DFT results

K2PdNiH6 (P-3m1, no. 164)
functional: MACE-MPA-0 (machine-learned potential)
lowest optical phonon at the zone centre (negative if imaginary): 50.96 cm⁻¹

C6H8B2O4 (P-1, no. 2)
functional: HSE06+D3
computed band gap: 4.34 eV

CrB-type VB (Cmcm), -1.5% uniaxial strain along [100]
functional: r²SCAN
lattice constant a: 2.988 Å
lattice constant b: 8.031 Å
lattice constant c: 2.969 Å
density: 5.756 g/cm³
mean distance to the nearest neighbour: 2.004 Å
shortest distance from B to its first shell of neighbours: 1.792 Å
observed: VB (Cmcm): a = 3.062, b = 8.05, c = 2.973 Å (295 K, diffraction, on the paper's own axes); unstrained VB (orthorhombic, Cmcm): density 5.6 g/cm³ (theoretical density)

K2S3 (potassium trisulfide) (Cmc21, no. 36), +2.4% uniaxial strain along [100], other dimensions held
functional: r²SCAN
computed band gap: 1.55 eV

FePSe4 (C2/m, no. 12)
functional: r²SCAN+rVV10
volume: 20.4 Å³/atom

Au4AgGa (Cmmm, no. 65)
functional: PBEsol
remark: without LO-TO splitting
top optical phonon: 176 cm-1

Ti6CuTeSe (P-6, no. 174)
functional: HSE06
energy of formation: -0.51 eV/atom

C12H6N2O2S2 (P21/c, no. 14), at 6 GPa
functional: r²SCAN+D3(BJ)
hole mass (harmonic mean over directions): 1.586 m_e